Computed values

Crystal  Symmetry  Case  measured  Method  Remark  Result
C3Ta2Zr  Immm  (010) surface, 6.8 Å film  -  r²SCAN  -  workfunction 3.3 eV
tetragonal BaO2  -  (001) surface, 6.9 Å film  -  HSE06@PBE  -  electron affinity 1.5 eV
AlAs2Ga2Sb  Pmn21  -  -  GGA-PBEsol  -  average electron effective mass 0.04 mₑ
alpha-quartz GeO2  P3121  (0001) surface, 7.7 Å film  bulk GeO2 (hexagonal, quartz type, P3121): band gap 6.6 eV  HSE06@PBE  -  calculated minimum direct band gap 4.269 eV
fluorite-type Ga2Pt  -  Zn substitutional on Ga (ZnGa), 1 in 16  -  GGA-PBEsol  -  mean density of states in a window of roughly ±0.4 eV centred on EF 0.418 states/eV per atom
GaSe  P-6m2  sheet, 1 layer  GaSe (P-6m2): optical gap 2.4 eV (film, 2 layers, photoluminescence)  PBE+D3(BJ)  -  calculated bandgap 2.1 eV
Sr2NbTiO6  P4/mmm  -  -  DFT-LDA  doubtful: it includes the strain energy of another functional's geometry  ΔEf -3.4 eV atom⁻¹
C5Si  P3m1  neutral C self-interstitial (C_i), under +0.75% of biaxial strain in the (0001) plane ({111} on the underlying cubic axes), 54-atom cell  -  PBE+D3(BJ)  doubtful  net spin magnetic moment per cell 0.438 Bohr magnetons; maximum atom-resolved spin moment 0.216 Bohr magnetons
ordered InAs0.8Sb0.2  I-4m2  (100) surface, 6.6 Å film  -  PET-MAD-S 1.6+D3(BJ) (machine-learned potential)  -  surface energy σ 0.7 J m-2
Cu2IN2Sc  P-6m2  (11-20) surface, 9.7 Å film  -  GGA-PBEsol  -  mean density of states in a window of roughly ±0.2 eV centred on EF 0.566 states/eV per atom
MnNbP  Pnma  (010) surface, 3.6 Å film  -  GGA-PBE  -  average nearest-neighbor distance 2.420 angstrom; distance between the top and bottom atomic planes of the slab 2.272 angstrom; closest atom–atom distance 2.386 angstrom
Ru  -  (001) surface slab, about 9 Å thick, with Ni for the outermost Ru  -  GGA-PBE  -  mean density of states in a window of roughly ±0.2 eV centred on EF 1.285 states/eV per atom
AgS2Sc  R3m  neutral vacant Sc site (VSc), 28-atom cell  -  GGA-PBE  doubtful  net spin magnetic moment per cell 0.454 Bohr magnetons; maximum atom-resolved spin moment 0.030 Bohr magnetons
6H-ZnS  P63mc  Cl substituting for S (site 2 of 3), 1 in 18  -  PET-OMAD-S (machine-learned potential)  -  substitution energy E_sub 0.9 eV
ordered ZnS0.75Se0.25  Cm  (010) surface, 3.8 Å film  -  GGA-PBEsol  -  surface energy σ 0.4 J m-2
B4ReTh  Cmmm  -  -  GGA-PBEsol  -  mean density of states in a window of roughly ±0.4 eV centred on EF 0.282 states/eV per atom
O8TiV3  C2/m  -  -  GGA-PBEsol  -  unit-cell parameter a 9.099 angstrom; unit-cell edge length b 5.682 angstrom; c lattice constant 4.552 angstrom; mass density 4.639 g/cm³; average nearest-neighbor distance 1.903 angstrom; conventional unit cell angle β 90.30 deg
pyrite-type RuTe2  -  Sb substitutional on Ru (SbRu), 1 in 8  -  GGA-PBEsol  -  substitution energy E_sub 2.6 eV
AgCoCu2  P-6m2  (11-20) surface, 3.9 Å film  -  r²SCAN  -  net spin moment 0.5 μB/atom
In3P2Sb  P3m1  Bi substitutional on Sb (BiSb), 1 in 4  -  GGA-PBE  -  substitution energy E_sub 0.4 eV
HfMgO6SrTi  Pmm2  -  -  GGA-PBEsol  -  ΔEf -3.1 eV atom⁻¹
BaO2Sn  P21/c  -  -  HSE06@PBE  -  calculated bandgap 2.2 eV
MoSTe  R3m  sheet, 1 layer  -  DFT-LDA  doubtful  electron affinity 4.9 eV
GaInN4Sc2  R-3m  neutral vacant Sc site (VSc), 32-atom cell  -  GGA-PBE  doubtful: the moment doesn't fit the electron count, so bands are partly filled on this k-mesh  net spin magnetic moment per cell 1.581 Bohr magnetons; maximum atom-resolved spin moment 0.203 Bohr magnetons
ordered Ta2Se0.5S0.5  P4mm  ultrathin sheet, 2 layers  -  GGA-PBE  -  mean density of states in a window of roughly ±0.2 eV centred on EF 0.561 states/eV per atom
Si2Ti  -  (001) surface slab, about 7 Å thick, with Sn for the outermost Si  -  r²SCAN  -  workfunction 4.1 eV
rock-salt SrO  Fm-3m  Cl substituting for O, 1 in 16  -  AM05  doubtful: the moment doesn't fit the electron count, so bands are partly filled on this k-mesh  net spin magnetic moment per cell 0.776 Bohr magnetons; maximum atom-resolved spin moment 0.022 Bohr magnetons
ordered Mg0.5Zn0.5O  P3m1  -  Mg0.5Zn0.5O (alloy): band gap 4.5 eV (film, metastable solid solution)  DFT-LDA  -  calculated bandgap 1.6 eV
HfZrGe2O8  C2  neutral F interstitial, 24-atom cell  -  GGA-PBE  -  net spin magnetic moment per cell 1 Bohr magnetons; maximum atom-resolved spin moment 0.296 Bohr magnetons
Bi2O6Zn  Pmn21  -  -  MACE-MPA-0 (machine-learned potential)  -  ΔEf -1.0 eV atom⁻¹
NbO5V  Pmn21  (100) surface, 9.3 Å film  -  r²SCAN  -  electron affinity 5.1 eV
GaIn2N3  Imm2  -  -  GGA-PBEsol  -  calculated energy separation between the highest filled and lowest empty states 0.018 eV; calculated largest energy gap near the Fermi level 0.209 eV